lithium gallium disulfide in Pna2<sub>1</sub>, #33 by DFT (r2SCAN) => ΔH<sub>f</sub> -1.2 eV per atom
Tl<sub>2</sub>Hg<sub>3</sub>Se<sub>4</sub> in C2/c, #15 by r2SCAN+rVV10 => cohesive energy (E<sub>c</sub>) 2.30 eV per atom
wolframite indium orthoniobate by PET-MAD, Reuss's bound at 300 K, on a structure that the potential relaxed and DFT didn't => compression modulus 168 GPa; vs experiment: bulk modulus = 179 GPa (powder, synchrotron X-ray diffraction under pressure)
Eu2ZnGe2OS6 in P-421m by BLYP => m<sub>spin</sub>(Eu) 6.77 μ_B
CsCl-type ruthenium monoaluminide by BLYP => ΔH<sub>f</sub> -0.7 eV per atom; vs experiment: formation enthalpy = -120 kJ/mol
triclinic CuWO4 in P-1 by revTPSS => mean atomic volume 11 Å3/atom; vs experiment: volume = 11.10 Å³/atom (diffraction)
jacobsite (manganous ferrite) by RPBE => net spin moment 0.7 μ_B/atom; vs experiment: saturation moment per atom = 0.714 μB (spinel)
Pd2Al in Pnma by r2SCAN+rVV10 => ΔH<sub>f</sub> -0.8 eV per atom
fluorite calcium difluoride by BEEF-vdW => ΔH<sub>f</sub> -4.1 eV per atom; vs experiment: formation enthalpy = -1228 kJ/mol (fluorite, 298.15 K)
spinel cadmium dichromium tetraoxide in Fd-3m, #227 by r2SCANh => m<sub>spin</sub>(Cr) 2.48 μ_B
Ba<sub>2</sub>ZnV<sub>2</sub>O<sub>8</sub> in P2<sub>1</sub>/c, #14 by RPBE => calculated band-gap energy 3.4 eV
cobalt gallate in Imma, #74, structure optimized with r2SCAN+U by PBE0 => calculated band-gap energy 3.4 eV; vs experiment: CoGa2O4 (spinel, Fd-3m): band gap = 3.55 eV